First-principles data

Compound; Symmetry; System; measured; Theory; Volume [Å³/atom]
Ba2H2BrI; P4mm; -; -; GGA-PBEsol; 26.0
TaMoVCrC2; P4mm; -; -; MACE-MPA-0 (machine-learned potential); 11.5
ordered Cd0.5Zn0.5S; R3m; ε_[0001] = -1.6%, uniaxial; -; GGA-PBEsol; 21.8
LiAsF6 (lithium hexafluoroarsenate); C2/m; -; -; PET-MAD-S 1.6 (machine-learned potential); 12.2
TiSiC2; R3m; +1% biaxial strain in the (0001) plane; -; SevenNet-l3i5 (machine-learned potential); 11.9
yellow-phase caesium lead iodide; -; -; volume = 44.51 Å³/atom (295 K, diffraction); GGA-PBEsol; 43.7
Na4Ta3NbO12; Im-3m; -; -; r²SCAN; 12.3
LaAuSi; P63/mmc; -; -; TM; 22.7